Calculated properties

hexagonal CoPd5 in P-62m (↑↑↓ spin order) was studied in r2SCAN meta-GGA, where its density of states N(E) averaged over approximately E_F ± 0.4 eV equals 1.166 states/eV per atom, its spin polarisation in the vicinity of the Fermi level equals -20.76 %, its max. atomic spin moment m_s equals 2.467 μB and its energy referenced to the solution from a parallel initial spin alignment equals 85.92 meV per Co atom.

Within HSE06 hybrid DFT, chalcopyrite-type ZnSiP2 ((001)-plane biaxial strain: +1.6%, cell clamped out of plane) is found to have a theoretical band gap E_g of 1.97 eV. In experiments on unstrained ZnSiP2 (chalcopyrite, I-42d), the band gap is 2.07 eV (298 K, pseudodirect, possibly indirect).

orthorhombic Y4SeS3 in Cmmm was studied in DFT (PBEsol), where its density of states N(E) averaged over approximately E_F ± 0.2 eV equals 0.387 states/eV per atom.

cubic K3SeO4F in P-43m was studied in HSEsol, where its theoretical E_g (direct) equals 6.131 eV.

Within M06-HF, orthorhombic In5GaP4Sb2 in Pmm2 (-0.8% (010) biaxial strain) is found to have a theoretical band gap E_g of 5.07 eV.

lithium niobite (LiNbO2) (uniaxial strain ε = -1.2% along [11-20]) was studied in DFT (PBEsol), where its volume per atom equals 9.3 Å³/atom. When unstrained LiNbO2 (P63/mmc) is measured, the volume is 9.66 Å³/atom (diffraction).

Within SevenNet-l3i5 (machine-learned potential), orthorhombic Sc3RhIr2Ge3 in Amm2 is found to have a volume per atom of 16.8 Å³/atom.

Within SevenNet-l3i5 (machine-learned potential), Fe4IrCoSi2 in P-4m2 is found to have a Voigt–Reuss–Hill shear modulus of 51.72 GPa, a Young's modulus (Voigt–Reuss–Hill average) of 146.0 GPa, an elastic stiffness coefficient c11 of 396.9 GPa, an elastic stiffness coefficient c12 of 170.8 GPa, an elastic stiffness coefficient c13 of 264.9 GPa and an elastic stiffness coefficient c33 of 277.7 GPa.

Ba5Al6 in P-6m2 was studied in r2SCAN meta-GGA, where its theoretical band gap E_g equals 0.00 eV.

Within r2SCAN+rVV10, trigonal Cr4Ge2CN in P-3m1 (spin-unpolarized) (remark: doubtful: it includes the strain energy of another functional's geometry) is found to have an energy referenced to the state obtained from a ferromagnetic (FM) initial guess of 280.4 meV per Cr atom.

TlInMnSnI6 in R3 was studied in WC, where its net magnetic moment μ equals 0.50 μ_B/atom.

Within HSE12, orthorhombic Li2InNiF8 in Cmmm (pressurized to 6 GPa) is found to have a max. atomic spin moment m_s of 0.907 μB.

trigonal TiReS4 in P-3m1 was studied in rev-vdW-DF2, where its density of states N(E) averaged over approximately E_F ± 0.4 eV equals 0.631 states/eV per atom and its max. atomic spin moment m_s equals 0.000 μB.

Within HSE06+D3, C4H10N4Se2 in P-1 (at 4 GPa) is found to have a volume per atom of 8.8 Å³/atom.

Within DFT (PBEsol), monoclinic Co6PtNi in C2/m is found to have an isotropic aggregate V_P of 5.884 km/s, a shear sound speed (polycrystalline) of 3.161 km/s and a Debye temperature (elastic) of 471.2 K.

tetragonal Ca3Cu2O4Cl2 in I4/mmm (-1% (100) biaxial strain) was studied in DFT-LDA, where its density of states N(E) averaged over approximately E_F ± 0.4 eV equals 0.147 states/eV per atom.

hexagonal BaAgSb in P-6m2 was studied in HSE06 hybrid DFT (remark: doubtful: it includes the strain energy of another functional's geometry), where its formation energy per atom equals -0.92 eV atom⁻¹.

Within DFT (PBEsol), orthorhombic MnFePtNi in Pmmm is found to have a volume per atom of 12.2 Å³/atom.

hexagonal Hf2Rh2GaAl in P-6m2 was studied in HSE06 hybrid DFT, where its formation energy per atom equals -0.90 eV atom⁻¹.

NbSeSH in R3m (-4.5% uniaxial strain along [11-20]) was studied in rVV10, where its directionally averaged hole effective mass (harmonic mean) equals 0.753 m_e, its energy difference ΔE with respect to the unstrained lattice equals 20.84 meV atom⁻¹ and its σ (uniaxial, tension positive) equals -9.469 GPa.

orthorhombic Co2Pd6Ni in Fmmm (+0.75% (001) biaxial strain) was studied in DFT (PBEsol), where its net magnetic moment μ equals 0.75 μ_B/atom.

Cs2MgGeS4 in I-42m was studied in TASK, where its m_e* equals 1.65 m_e.

Within DFT-LDA, NiAs-type AlAs is found to have a density of states N(E) averaged over approximately E_F ± 0.2 eV of 0.197 states/eV per atom and a mean carrier speed at the Fermi energy of 6.961 10⁵ m/s.

Within HSE06 hybrid DFT, Li4Ba2SrCaP4 in C2/m (+1.5% uniaxial strain along [100]) is found to have an a-axis lattice constant of 18.21 angstrom, a unit cell dimension b of 4.394 angstrom, a unit cell dimension c of 7.651 angstrom, a calculated density of 3.328 g cm⁻³, a mean nearest-neighbour distance of 2.750 angstrom and a d_min(Li–first shell) of 2.511 angstrom.

Within r2SCAN meta-GGA, orthorhombic Zn2SnGeAs4 in Fmm2 is found to have a calculated density of 5.411 g cm⁻³ and a mean nearest-neighbour distance of 2.470 angstrom.

Within vdW-DF2, rhombohedral In5Ga2PSb6 in R3m ((0001)-plane biaxial strain: +2%, cell clamped out of plane) is found to have a theoretical band gap E_g of 0.00 eV.

Within rev-vdW-DF2, orthorhombic F in Fmmm (pressurized to 4 GPa) is found to have a volume per atom of 11.5 Å³/atom.

Within rVV10, monoclinic C4H5N2O3P in P2_1/c (pressurized to 1 GPa) is found to have a volume per atom of 9.7 Å³/atom. Measurements on C4H5N2O3P (P21/c) at ambient pressure find a volume of 10.90 Å³/atom (293 K, diffraction).

Within r2SCAN+D3(BJ), triclinic C4H4Cl2 in P-1 (pressurized to 1.5 GPa) (remark: doubtful) is found to have a directionally averaged hole effective mass (harmonic mean) of 3.207 m_e.

Within BEEF-vdW, trigonal Hg7Ag2 in P-31m (lattice fixed to that of Au7Ag2) is found to have a density of states N(E) averaged over approximately E_F ± 0.2 eV of 0.327 states/eV per atom.

Within r2SCAN meta-GGA, orthorhombic Mn3Zn11 in Immm is found to have a net magnetic moment μ of 0.76 μ_B/atom.

orthorhombic FeCo3Ge in Cmcm (pressurized to 4 GPa) was studied in r2SCAN meta-GGA, where its longest Ge bond length in the first coordination shell equals 2.449 angstrom and its relative change in volume ΔV/V_0 equals -1.974 %.